compound	symmetry	case	experiment	method	remark	result
tetragonal NiZnN	P4/mmm	-	-	vdW-DF3-opt1	doubtful: the average over energy may be far from the value at the Fermi level itself, and can even change the other way	density of states within about 0.2 eV of the Fermi energy 0.750 states/eV per atom
monoclinic ordered AgInTe1.5S0.5	C2	-	-	HSE06	-	theoretical E_g^dir 1.025 eV
Ru2B3	P63/mmc	-1% biaxial strain in the (11-20) plane	unstrained Ru2B3 (P63/mmc): volume 9.36 Å³/atom (diffraction)	r2SCAN	-	cell volume per atom 9 Å³ per atom
hexagonal Fe6MnGe	P-6m2	-	-	HSE06	-	net magnetization 2.7 μB per atom
ZrMo2O8	P-3m1	-	-	HSE06	-	theoretical E_g^dir 4.625 eV
tetragonal CdAs2	I4_122	-	hole mass 0.094 m_e (along c, cyclotron resonance)	PBEsol	doubtful: the gap is so narrow that the bands may be inverted	hole effective mass (harmonic mean over directions) 0.166 m0
tetragonal EuFCl	P4/nmm	+1% uniaxial strain along [001]	-	r2SCAN	-	net magnetization 2.3 μB per atom
CsTlTcFCl5	Imm2	-	-	SevenNet-l3i5 (machine-learned potential)	-	cell volume per atom 31 Å³ per atom
CoNi2InSb	P3m1	-	-	mBEEF	-	density of states within about 0.2 eV of the Fermi energy 0.693 states/eV per atom
hexagonal VNbLi2Te4	P-6m2	-	-	PBEsol	-	formation energy -0.6 eV/atom
rhombohedral Ni3Pt3Fe	R3m	-	-	r2SCAN	-	net magnetization 0.9 μB per atom
AsSe	C2/c	at 4.5 GPa	AsSe (amorphous) at ambient pressure: optical gap 1.55 eV (298 K, glass; edge at 15% transmission, 0.178 cm thick (absorption about 8 cm-1), optical transmission)	r2SCAN+D3(BJ)	-	theoretical band gap 0.7 eV
orthorhombic ZrCaO3	-	-	Young's modulus 180 GPa (ceramic)	rigid-ion Morse (force field)	-	Hill-averaged shear modulus G_H 95.35 GPa; E_Hill 242.2 GPa; polycrystalline Poisson's ratio ν (Hill average) 0.270; polycrystalline P-wave velocity 8.107 km/s; transverse sound velocity v_t of the polycrystalline aggregate 4.548 km/s; θ_D from the mean sound velocity 642.2 K
rhombohedral BiYRbH	R3m	-	-	r2SCAN	-	bulk modulus 17 GPa
In8As3Sb5	C222	-	-	OFR2	-	density of states within about 0.4 eV of the Fermi energy 0.423 states/eV per atom
spinel Ge2SiN4	-	-	-	SCAN	-	theoretical band gap 2.2 eV
cubic Kr	Fm-3m	at 6 GPa	Kr (solid, Fm-3m) at ambient pressure: band gap 11.61 eV	revTPSS	-	theoretical band gap 8.1 eV
Pd2In3Bi	Fmm2	-	-	HSE06	-	θ_D from the mean sound velocity 200.8 K
monoclinic Co2RhIr3W4	C2	-	-	MACE-MPA-0 (machine-learned potential)	-	Hill-averaged shear modulus G_H 127.4 GPa; E_Hill 331.4 GPa; polycrystalline Poisson's ratio ν (Hill average) 0.301; polycrystalline P-wave velocity 5.003 km/s; transverse sound velocity v_t of the polycrystalline aggregate 2.672 km/s; θ_D from the mean sound velocity 366.4 K
monoclinic CrNbMo2W2C6	Cm	-3.6% biaxial strain in the (001) plane	-	PBEsol	-	cell volume per atom 10 Å³ per atom
ordered W0.5Mo0.5S1.5Te0.5	-	2D sheet	-	GLLB-SC	-	CBM effective mass 0.45 m0
rhombohedral Pt3SeS5	R3	-	-	RPA@r2SCAN	-	formation energy -0.5 eV/atom
tetragonal PtTi2SiGe	I4/m	-	-	HSE06	-	density of states within about 0.4 eV of the Fermi energy 0.412 states/eV per atom
monoclinic GaSb3S3Te3	Pm	-0.5% uniaxial strain along [010]	-	r2SCAN+D3(BJ)	-	cell volume per atom 27 Å³ per atom